How well do first-principles methods describe CsO3Br (R3m)?

### Lattice constant c
| source | value | notes |
|---|---|---|
| hybrid DFT (HSE06) | 8.53 Å | calculated |
| DFT (r2SCAN) | 8.203 Å | calculated |
| DFT-PBEsol | 8.241 Å | calculated |
| measured | 8.232 Å | - |
| measured | 8.23 Å | 298 K, X-ray powder diffraction |

### Formation energy
| source | value | notes |
|---|---|---|
| MACE-MPA-0+D3(BJ) (machine-learned potential) | -0.963 eV/atom | calculated |
| DFT-PBE | -0.639 eV/atom | calculated |
| PBE+D3 | -0.721 eV/atom | calculated |
| hybrid DFT (HSE06) | -0.587 eV/atom | calculated |
| DFT (r2SCAN) | -0.693 eV/atom | calculated |
| LAK | -0.833 eV/atom | calculated |
| MACE-MPA-0 (machine-learned potential) | -0.855 eV/atom | calculated |
| r²SCAN0 | -0.617 eV/atom | calculated |
| DFT-PBEsol | -0.787 eV/atom | calculated |
| the RPA on formation and cohesion (on PBEsol's orbitals) | -0.72 eV/atom | calculated |
| SevenNet-0 (machine-learned potential) | -0.726 eV/atom | calculated |
| r²SCAN+rVV10 | -0.754 eV/atom | calculated |
| r²SCAN+D4 | -0.778 eV/atom | calculated |
| measured | -374.5 kJ/mol, or -0.7763 eV/atom | formation enthalpy, single crystal, 298 K |
| measured | -374 kJ/mol, or -0.775 eV/atom | formation enthalpy, 298 K |

### Lattice constant a
| source | value | notes |
|---|---|---|
| DFT (r2SCAN) | 6.507 Å | calculated |
| hybrid DFT (HSE06) | 6.576 Å | calculated |
| DFT-PBEsol | 6.427 Å | calculated |
| measured | 6.507 Å | - |
| measured | 6.506 Å | hexagonal |
| measured | 6.47 Å | G0_7 type |